Computed values

## KHf2S4 in P2_1/m
PBEsol results
volume: 24.5 Å³/atom

## NiCu17Ge2 in Pmm2
r2SCAN results
volume: 11.7 Å³/atom

## YHf2N3 in P-3m1
r2SCAN results
volume: 12.4 Å³/atom

## LiAlO2 in I-42d
r2SCAN results
volume: 10.1 Å³/atom
experiment: LiAlO2 (P41212): volume = 10.52 Å³/atom (diffraction)

## InGaO3 in Pna2_1
LDA results
volume: 10.3 Å³/atom
experiment: InGaO3 (P63/mmc): volume = 11.42 Å³/atom (diffraction)

## TlSbO3 in Fd-3m
r2SCAN+rVV10 results
volume: 14.8 Å³/atom
experiment: TlSbO3 (P6322): volume = 17.40 Å³/atom (diffraction)

## Ti2Ru2Pt2Al in I4/mmm
r2SCAN results
volume: 14.6 Å³/atom

## Co2Pt9 in I4/mmm
r2SCAN results
volume: 14.6 Å³/atom